Calculated properties

When MAX-phase Mo2GaC is calculated with DFT-PBEsol, the lowest optical-branch frequency at the BZ center (negative for an imaginary mode) is 80.65 cm⁻¹.
We ran DFT (LDA) on Sn4S3Se [Pmmm] and found that its heat of formation is -0.52 eV/atom.
When CuAuIn [Imma] is calculated with OFR2, the heat of formation is -0.09 eV/atom.
When L11 PdPt is calculated with DFT-r2SCAN, the electron-phonon resistivity at 300 K is 9.9 μΩ cm.
When Pd2In [Fd-3m] (on the lattice of Ni2In) is calculated with DFT-r2SCAN, the computed bandgap energy is 0.00 eV.
When TaMoAs2 [Imm2] is calculated with PET-OMAD-S (machine-learned potential), the G_VRH is 83.63 GPa, the VRH Young's modulus is 217.7 GPa, the polycrystalline Poisson's ratio ν (Hill average) is 0.302, the polycrystalline P-wave velocity is 5.227 km s⁻¹, the vt (polycrystal) is 2.785 km s⁻¹ and the elastic Debye temperature θD is 364.4 K.
We ran vdW-DF on BaZrSiO5 [C2/c] and found that its heat of formation is -3.31 eV/atom.
In experiments on Ni3Sn (Fm-3m), the volume is 13.37 Å³/atom (diffraction). When Ni3Sn [I4/mmm] is calculated with HISS, the cell volume per atom is 12.3 Å^3/atom.
We ran DFT-r2SCAN on Ta6IrPd [I4/mmm] and found that its near-Fermi-level density of states (DOS, window half-width ≈ 0.2 eV) is 0.817 states/eV per atom.
When YBiO2I2 [P4mm] is calculated with rVV10, the computed bandgap energy is 1.67 eV.
When KInCl4 [I-4] is calculated with DFT (LDA), the heat of formation is -1.55 eV/atom.
When BaSb [C2/m] is calculated with DFT-HSE06, the near-Fermi-level density of states (DOS, window half-width ≈ 0.2 eV) is 0.087 states/eV per atom.
When Sc4Al2CN [P-3m1] (at the lattice parameters of Sc4Ga2CN) is calculated with LDA (VWN), the near-Fermi-level density of states (DOS, window half-width ≈ 0.2 eV) is 0.650 states/eV per atom.
When Li2CuAs [F-43m] is calculated with DFT-r2SCAN, the cell volume per atom is 13.0 Å^3/atom.
We ran PBEsol+U on CdZnO2 [P63/mmc] and found that its lowest optical-branch frequency at the BZ center (negative for an imaginary mode) is -29.22 cm⁻¹.
When BaSbAs [P21/m] is calculated with SevenNet-0 (machine-learned potential), the cell volume per atom is 33.3 Å^3/atom.
We ran optB86b-vdW+U on LaMnSbO6 [P312] and found that its maximum spin magnetic moment on a single atom is 3.004 μB.
We ran DFT-PBEsol on PdNiGe [P4/nmm] and found that its electron-phonon resistivity at 300 K is 11.8 μΩ cm.
When Nb2AsP [Pc] is calculated with DFT-PBEsol, the cell volume per atom is 16.3 Å^3/atom.
We ran DFT-PBEsol on LuAlO3 [R32] and found that its cell volume per atom is 10.9 Å^3/atom.
When GdCoSi [P4/nmm] is calculated with DFT-PBEsol, the cell volume per atom is 17.1 Å^3/atom.
When PdIn2 [I4/mcm] ((100)-plane biaxial strain: +1.6%, cell clamped out of plane) is calculated with MACE-MPA-0 (machine-learned potential), the lowest optical-branch frequency at the BZ center (negative for an imaginary mode) is 62.20 cm⁻¹.
When Sr3In4 [Immm] is calculated with WC (remark: doubtful: it relaxed to a cell whose proportions differ from the given one's by over 8%), the lowest optical-branch frequency at the BZ center (negative for an imaginary mode) is 37.78 cm⁻¹.
We ran DFT-HSE06 on Mg2In3GaO8 [R-3m] ((11-20)-plane biaxial strain: -3.6%, cell clamped out of plane) and found that its computed min. direct gap is 4.061 eV.